{"formula": "Zr3Te", "sg": "No. 82", "xc": "r²SCAN", "V/N [Å³/atom]": 23.0}
{"formula": "LiGe", "sg": "P42/n", "xc": "r²SCAN+rVV10", "V/N [Å³/atom]": 18.2, "expt.": "LiGe (I41/a): volume = 17.23 Å³/atom (293 K, diffraction)"}
{"formula": "V4Si4SbAs3", "sg": "No. 99", "xc": "revTPSS", "V/N [Å³/atom]": 14.6}
{"formula": "ScTiO3", "sg": "No. 148", "xc": "r²SCAN+U", "V/N [Å³/atom]": 11.2}
{"formula": "NaCu4Cd7", "sg": "No. 127", "xc": "GGA-PBEsol", "V/N [Å³/atom]": 18.1}
{"formula": "tin antimonide", "sg": "No. 63", "xc": "r²SCAN+rVV10", "V/N [Å³/atom]": 29.8, "expt.": "SnSb (Fm-3m): volume = 28.79 Å³/atom (diffraction)"}
{"formula": "Ni48Si16C", "sg": "No. 225", "case": "NSP calculation", "xc": "r²SCAN", "V/N [Å³/atom]": 10.4}
{"formula": "orthorhombic zinc tin nitride", "sg": "No. 33", "xc": "GGA-PBEsol", "V/N [Å³/atom]": 13.4}
{"formula": "LaBiW2O9", "sg": "No. 15", "xc": "r²SCAN", "V/N [Å³/atom]": 17.1}
{"formula": "Ir3CuGa6", "sg": "No. 156", "xc": "r²SCAN", "V/N [Å³/atom]": 15.6}
{"formula": "Zr12Co4As13", "sg": "No. 164", "xc": "r²SCAN", "V/N [Å³/atom]": 18.9}
{"formula": "Ti5Fe2Ru8Sn2Si3", "sg": "No. 12", "xc": "r²SCAN+rVV10", "V/N [Å³/atom]": 13.6}
{"formula": "Ba2HfZrO6", "sg": "Fm-3m", "xc": "r²SCAN", "V/N [Å³/atom]": 14.7}
{"formula": "Zr6TaIn3C6Bi2", "sg": "No. 6", "xc": "r²SCAN+rVV10", "V/N [Å³/atom]": 17.5}
{"formula": "PdGa", "sg": "No. 198", "xc": "r²SCAN", "V/N [Å³/atom]": 14.8, "expt.": "volume = 14.68 Å³/atom (295 K, diffraction)"}
{"formula": "KMgAs", "sg": "No. 129", "xc": "r²SCAN+rVV10", "V/N [Å³/atom]": 26.3}
{"formula": "hexagonal beryllium nitride", "xc": "r²SCAN", "V/N [Å³/atom]": 6.8, "expt.": "Be3N2 (Ia-3): volume = 6.75 Å³/atom (diffraction)"}
{"formula": "KMgH2(BH4)", "sg": "Cmcm", "xc": "r²SCAN", "V/N [Å³/atom]": 12.2}
{"formula": "YTcSi2", "sg": "No. 63", "xc": "r²SCAN", "V/N [Å³/atom]": 18.0}
{"formula": "Pb2Sn5O14", "sg": "No. 136", "xc": "r²SCAN", "V/N [Å³/atom]": 12.7}
{"formula": "Sr4Ti4Ge5O22", "sg": "No. 14", "xc": "HSE", "V/N [Å³/atom]": 12.6}
{"formula": "Hf3Os2Pd2", "sg": "No. 139", "xc": "r²SCAN", "V/N [Å³/atom]": 16.9}
{"formula": "Sr7Sn23Sb2O32", "sg": "No. 1", "xc": "HSE", "V/N [Å³/atom]": 19.0}
{"formula": "AgZn2AlTe4", "sg": "No. 121", "xc": "r²SCAN", "V/N [Å³/atom]": 29.6}